First-principles data

ordered Hf0.5Ti0.5O (space group #166), at 5 GPa by GGA-PBE → calculated band gap 0.00 eV
WSn3O8 (space group #47) by GGA-PBEsol → lattice constant a 3.174 Å, lattice constant b 6.755 Å, lattice constant c 6.855 Å, density 7.547 g/cm³, mean distance to the nearest neighbour 2.036 Å, shortest distance from W to its first shell of neighbours 1.940 Å
NbW2TiO8 (space group #65) by PET-OMat-S (machine-learned potential) (remark: doubtful: it relaxed to a cell whose proportions differ from the given one's by over 8%) → lowest optical phonon at the zone centre (negative if imaginary) -221.3 cm⁻¹
BaInAs (space group #194) by GGA-PBEsol → density 5.912 g/cm³, mean distance to the nearest neighbour 3.035 Å, lattice constant a 4.760 Å, lattice constant c 9.365 Å, mean distance from the In site to its 3 nearest neighbours 2.748 Å
Y2OTe2 (space group #187) by AM05 → calculated smallest direct gap 0.785 eV
ordered Cd0.5Zn0.5O (space group #166) by GGA-PBE → energy relative to the P-4m2 structure 77.78 meV/atom
Ta2Cr2TiC5 (space group #139) by r²SCAN → volume 10.4 Å³ per atom
L10 FeNi, -3% uniaxial strain along [110], other dimensions held by GGA-PBE → net magnetic moment 1.53 μB per atom [experiment: unstrained Fe0.5Ni0.5 (alloy, Fm-3m): saturation moment per atom = 1.65 μB (magnetisation)]